Simulation summary

Formula	Space group	Method	Volume per atom [Å³/atom]	measured
Ge1 Mg2 O6 Sn1	C2/m, monoclinic	SevenNet-l3i5 (machine-learned potential)	10	-
Ag1 Lu1 Mg2	F-43m, cubic	PET-OMAD-S (machine-learned potential)	21	-
Ni1 Si2	Cmce, orthorhombic	rVV10	13	Ni1 Si2 (Fm-3m): volume = 13.17 Å³/atom (diffraction)
Ag2 F1 Li1 O4 S1	P-42m, tetragonal	SevenNet-l3i5 (machine-learned potential)	14	-